{"formula": "Ni6GeTe2(100)", "sg": "I4mm, #107", "case": "5.5 Å film", "xc": "DFT-PBEsol", "work function φ [eV]": 4.6}
{"formula": "TaW4MoN6", "sg": "P3m1, #156", "case": "neutral tungsten vacancy (site 3 of 4), 48-atom cell, from the pure elements", "xc": "MACE-MPA-0 (machine-learned potential)", "energy of formation [eV]": 0.8}
{"formula": "VMo3Ga2C2", "sg": "P3m1", "case": "(11-20) surface, 7.5 Å film", "xc": "DFT-r2SCAN", "mean nearest-neighbour (NN) spacing [Å]": 2.176, "separation of the film's two opposite outermost atomic planes [Å]": 6.284, "closest atom–atom distance [Å]": 1.909}
{"formula": "Sr3Pd7In2", "sg": "R-3m, #166", "xc": "r²SCAN+SOC", "density of states N(E) averaged over approximately EF ± 0.4 eV [states/eV per atom]": 0.413}
{"formula": "Ti2Pd2In", "case": "(100)-oriented film, about 11 Å thick (on the ordered crystal's own axes), with Cu for the outermost Pd", "xc": "DFT-r2SCAN", "remark": "doubtful: the cells may be in different spin or electronic states, so their differences needn't come from the stated change", "magnetization M [μ_B/atom]": 0.3}
{"formula": "W4STe7", "sg": "P3m1", "xc": "r²SCAN+rVV10", "length of lattice vector a [Å]": 3.487, "length of lattice vector c [Å]": 28.02}
{"formula": "Hf2O", "sg": "Pnnm, #58", "xc": "DFT-HSE06", "remark": "doubtful: it includes the strain energy of another functional's geometry", "enthalpy of formation [eV atom⁻¹]": -1.8}
{"formula": "Pb6S5Se", "sg": "Pmmm, #47", "case": "antimony on the sulfur site (site 3 of 3), 1 in 10", "xc": "DFT-r2SCAN", "ΔE_sub [eV]": 2.2}
{"formula": "W6Mo3Cr3C7N5", "sg": "P1, #1", "xc": "DFT-PBEsol", "average bond length from C to its 6 closest atoms [Å]": 2.144}
{"formula": "BaSrGe3", "sg": "C2/c, #15", "case": "aluminum on the germanium site (site 2 of 3), 1 in 18", "xc": "rev-vdW-DF2", "density of states N(E) averaged over approximately EF ± 0.4 eV [states/eV per atom]": 0.449}
{"formula": "In2Ga2S3Se", "sg": "Cm, #8", "case": "atomically thin sheet, 1 layer", "xc": "HSE06@PBE", "theoretical E_gap [eV]": 2.8}
{"formula": "Ir3Co(11-20)", "sg": "P-6m2, #187", "case": "5.4 Å film", "xc": "DFT-r2SCAN", "magnetization M [μ_B/atom]": 0.8}
{"formula": "LuYO4(010)", "sg": "Cm, #8", "case": "5.4 Å film", "xc": "TM", "remark": "doubtful: it includes the strain energy of another functional's geometry", "surface energy per unit area [J/m²]": 1.7}
{"formula": "BiSbSe2Te", "sg": "P21/m", "case": "sheet, 2 layers", "xc": "HSE06+D3", "energy of cleavage [J/m²]": 0.2}
{"formula": "MgO2", "sg": "Pa-3", "case": "Ta substituting for Mg, 1 in 8", "xc": "DFT-HSE06", "remark": "doubtful: it includes the strain energy of another functional's geometry", "ΔE_sub [eV]": -1.2}
{"formula": "Au5In(110)", "sg": "P2/m, #10", "case": "8.5 Å film", "xc": "DFT-PBEsol", "remark": "doubtful: the cells may differ in a second way, such as a distortion that only some of them made, so their differences needn't come from the stated change", "density of states N(E) averaged over approximately EF ± 0.2 eV [states/eV per atom]": 0.356}
{"formula": "Sr5CaO6(010)", "sg": "C2/m, #12", "case": "16.1 Å film", "xc": "DFT-HSE06", "surface energy per unit area [J/m²]": 1.2}
{"formula": "CuInTe2", "sg": "I-42d", "case": "Mn substituting for In, 25% Mn", "xc": "TASK", "remark": "doubtful: the moment doesn't fit the electron count, so bands are partly filled on this k-mesh", "net spin magnetisation per cell [Bohr magnetons]": 4.207, "maximum site-projected spin moment [Bohr magnetons]": 4.461}
{"formula": "stannite Ag2CdGeSe4", "sg": "I-42m", "case": "(100) surface, 5.9 Å film", "xc": "HISS+SOC", "conduction band minimum below the vacuum level [eV]": 4.2}
{"formula": "ScGa", "sg": "Cmcm", "case": "(100) surface, 7.9 Å film", "xc": "DFT-HSE06", "theoretical E_gap [eV]": 0.0}
{"formula": "Ti3AlO(110)", "sg": "Cmcm, #63", "case": "8.7 Å film", "xc": "DFT-r2SCAN", "density of states N(E) averaged over approximately EF ± 0.2 eV [states/eV per atom]": 0.912}
{"formula": "Co8Fe4SiGe3", "sg": "Pm-3m, #221", "xc": "PBEsol+DMFT", "largest paramagnetic-state d-shell local moment at long times [Bohr magnetons]": 2.546, "largest instantaneous d-electron local moment [Bohr magnetons]": 2.735}
{"formula": "Ca2Pd3Sb", "sg": "P63/mmc, #194", "xc": "PET-OMat-S (machine-learned potential)", "lowest optical phonon frequency at Γ (imaginary shown as negative) [cm-1]": 58.82}
{"formula": "dithallium tritelluride(010)", "sg": "C2/c, #15", "case": "9.7 Å film", "xc": "DFT-HSE06", "theoretical E_gap [eV]": 1.2, "experimental value": "bulk Tl2Te3 (C2/c): band gap = 0.68 eV"}